First-principles data

With SCAN, we obtain for B3 zinc monoxide a V/N of 11.8 Å³ per atom. When ZnO (P63mc) is measured, the volume is 11.80 Å³/atom (diffraction).
With vdW-DF-cx, we obtain for cubic PbHfO3 in Pm-3m (started as Pmmm) a V/N of 14.1 Å³ per atom. In experiments on PbHfO3 (Pbam), the volume is 14.12 Å³/atom (diffraction).
With RPBE, we obtain for TaTi3Si8 in Pmm2 a V/N of 14.8 Å³ per atom.
Calculations on rock-salt lead monotelluride in Fm-3m (ε_biax = -1% in the (001) plane) with WC yield a V/N of 32.6 Å³ per atom. Measurements on unstrained PbTe (Fm-3m) find a volume of 33.73 Å³/atom (diffraction).
With AM05, we obtain for cubic elemental manganese in Fm-3m (pressurized to 2 GPa) (remark: doubtful) a V/N of 10.2 Å³ per atom. Experiment gives Mn (I-43m) at ambient pressure a volume of 12.20 Å³/atom (diffraction).
With r²SCAN, we obtain for orthorhombic O10Ta3V in Amm2 a V/N of 16.3 Å³ per atom.
With r²SCAN, we obtain for orthorhombic As2K2Pb in Ibam a V/N of 35.5 Å³ per atom.
Calculations on orthorhombic N6Nb5Ta in Pmm2 (uniaxial [100] strain of +2%) with GGA-PBE yield a V/N of 11.0 Å³ per atom.